Simulation summary

| Compound | Space group | Case | observed | Theory | Remark | Result |
|---|---|---|---|---|---|---|
| TiSe$_5$ | Cmcm, No. 63 | 1.5 GPa | - | r²SCAN+D3(BJ) | - | lattice constant a 3.539 Å; b-axis lattice constant 13.04 Å; c-axis lattice parameter 12.01 Å; calculated density 5.309 g/cc; average nearest-neighbor distance 2.485 Å; minimum first-shell coordination distance d$_{min}$ of Se 2.332 Å |
| Ga2Al5As4Bi3 | R3m | - | - | DFT (r2SCAN) | - | formation enthalpy -0.27 eV per atom |
| trirutile NiTa$_2$O$_6$ | - | - | ordered moment = 1.93 μB (tri-rutile, for Ni, 2 K, neutron powder diffraction) | PBEsol+U | - | largest single-site spin moment (m$_{max}$) 1.744 μB |
| NbVO$_5$ | P4/nmm, No. 129 | - | - | PET-MAD-S 1.6 (machine-learned potential) | - | elastic stiffness constant C$_{44}$ 41.62 GPa; polycrystalline Poisson's ratio ν (Hill average) 0.252; isotropic aggregate V$_P$ 5.868 km s⁻¹; transverse sound velocity v$_t$ of the polycrystalline aggregate 3.377 km s⁻¹; Debye temperature Θ$_D$ from the average sound velocity 468.5 K |
| Nb5Ni2 | I4/mmm | at 16 GPa | - | DFT (r2SCAN) | - | mean atomic volume 14.8 Å^3/atom |
| CdAsP | I2$_1$2$_1$2$_1$, No. 24 | - | - | mBEEF | - | mean atomic volume 24.2 Å^3/atom |
| CaBiSe2Br | C2/m | +0.75% biaxial strain in the (001) plane | - | DFT (PBEsol) | - | mean atomic volume 29.7 Å^3/atom |
| MnNi$_6$Cd | P$\bar{6}$m2, No. 187 | - | - | r²SCAN-L | - | magnetic moment 0.84 μB/atom |
| Lu$_2$RuIr | Fm$\bar{3}$m, No. 225 | - | - | DFT (PBEsol) | - | bulk modulus K 154 GPa |
| C4H10N2O4 | Pccn | -1% biaxial strain in the (010) plane | - | MS0 | - | computed smallest direct gap 5.786 eV |
| Ca$_2$MnRh$_3$ | R$\bar{3}$m, No. 166 | - | - | SevenNet-0 (machine-learned potential) | - | Hill-averaged shear modulus G$_H$ 21.59 GPa; Young's modulus (Voigt–Reuss–Hill average) 60.10 GPa; elastic stiffness constant C$_{11}$ 136.1 GPa; elastic stiffness constant C$_{12}$ 83.29 GPa; elastic stiffness constant C$_{13}$ 65.23 GPa; elastic stiffness constant C$_{33}$ 137.8 GPa |
| ordered MoReS$_{3.5}$Se$_{0.5}$ | P3m1, No. 156 | 1.5 GPa | - | HSE06+D3(BJ) | - | mean atomic volume 16.5 Å^3/atom |
| ordered Sb$_3$Te$_{0.5}$Se$_{1.5}$ | Pm, No. 6 | biaxial ε$_∥$ = +1.2%, (100) plane | - | SOGGA | - | mean atomic volume 27.7 Å^3/atom |
| ordered Sn$_{0.5}$Si$_{2.5}$N$_4$ | Pm, No. 6 | strained +6.75% in shear between [010] and [001] | - | DFT (r2SCAN) | - | electron effective mass m* 0.51 mₑ |
| PtPdV$_6$Si$_4$ | Pm, No. 6 | - | - | HSE12s | - | computed band-gap energy 0.00 eV |
| LaAu$_4$In$_2$ | I4/mmm, No. 139 | - | - | DFT (PBEsol) | - | formation enthalpy -0.52 eV per atom |
| Rh$_2$CoSe$_6$ | C2/m, No. 12 | - | - | hybrid DFT (HSE06) | - | density of states within about 0.2 eV of the Fermi energy 0.172 states/eV per atom |
| Fe$_2$Rh$_5$Pt | I4/mmm, No. 139 | - | - | optB86b-vdW | doubtful: it includes the strain energy of another functional's geometry | formation enthalpy -0.07 eV per atom |
| TaSn2S6 | C2/m | - | - | DFT-LDA | - | density of states within about 0.2 eV of the Fermi energy 0.197 states/eV per atom |
| CoAl$_2$TeO$_8$ | Cmmm, No. 65 | - | - | hybrid DFT (HSE06) | - | largest single-site spin moment (m$_{max}$) 0.792 μB |
| PbSi$_5$Ge$_6$ | P3m1, No. 156 | - | - | BEEF-vdW | - | density of states within about 0.4 eV of the Fermi energy 0.173 states/eV per atom |
| SrCuIn$_3$ | I4mm, No. 107 | - | - | HSEsol | - | mean atomic volume 24.2 Å^3/atom |
| YHfPt6 | P4/mmm | - | - | HISS | - | mean atomic volume 16.4 Å^3/atom |
| Rb$_2$CaSe$_2$O$_8$ | R$\bar{3}$m, No. 166 | biaxially strained by -2.25% in the (0001) plane, cell otherwise fixed | - | TASK | - | electron effective mass m* 0.68 mₑ |
| LiMgPtSb | F-43m | - | - | hybrid DFT (HSE06) | - | density of states within about 0.2 eV of the Fermi energy 0.077 states/eV per atom; Hill-averaged shear modulus G$_H$ 33.86 GPa; Young's modulus (Voigt–Reuss–Hill average) 90.68 GPa; elastic stiffness constant C$_{11}$ 112.8 GPa; elastic stiffness constant C$_{12}$ 84.60 GPa; elastic stiffness constant C$_{44}$ 59.97 GPa |
| rock-salt NaF | Fm-3m | +1.6% biaxial strain in the (001) plane | unstrained NaF (NaCl structure, Fm-3m): band gap = 11.6 eV | HSE06@PBE | - | computed band-gap energy 8.35 eV |
| Fe$_3$Sn$_2$ | R$\bar{3}$m, No. 166 | biaxial ε$_∥$ = -1.5%, (0001) plane | - | DFT (PBEsol) | - | relative change in the (0001) interplanar spacing 0.855 % |
| Ti$_2$MoNi | Fm$\bar{3}$m, No. 225 | - | - | DFT (r2SCAN) | - | density of states within about 0.2 eV of the Fermi energy 0.480 states/eV per atom; Fermi velocity averaged over the Fermi surface 3.510 10⁵ m/s |
| YIrAgAl5 | C2/m | -2% uniaxial strain along [010] | - | hybrid DFT (HSE06) | - | density of states within about 0.4 eV of the Fermi energy 0.278 states/eV per atom; E$_{strain}$ 2.924 meV/atom; uniaxial tensile stress (negative in compression) -2.788 GPa |
| ordered Ge$_{0.4}$Si$_{0.6}$ | Imma, No. 74 | biaxial ε$_∥$ = -2%, (010) plane | - | DFT (PBEsol) | - | E$_{strain}$ 10.25 meV/atom; avg. in-plane stress (+ = tension) -3.851 GPa |
| In$_3$Al$_2$N$_2$P$_3$ | R3m, No. 160 | biaxial ε$_∥$ = -3%, (0001) plane | - | DFT (r2SCAN) | - | lattice constant a 3.677 Å; c-axis lattice parameter 47.26 Å; calculated density 4.677 g/cc; average nearest-neighbor distance 2.195 Å; minimum first-shell coordination distance d$_{min}$ of In 2.157 Å; longest In–neighbour distance in the first coordination sphere 2.550 Å |
| Fe | Fm-3m | - | Fe (Im-3m): shear modulus = 81.6 GPa (293 K), Young's modulus = 197 GPa (refined iron) | DFT (PBEsol) | - | density of states within about 0.2 eV of the Fermi energy 1.631 states/eV per atom; Fermi velocity averaged over the Fermi surface 3.772 10⁵ m/s; near-E$_F$ spin polarization -8.82 %; Hill-averaged shear modulus G$_H$ 188.6 GPa; Young's modulus (Voigt–Reuss–Hill average) 467.8 GPa; elastic stiffness constant C$_{44}$ 261.6 GPa |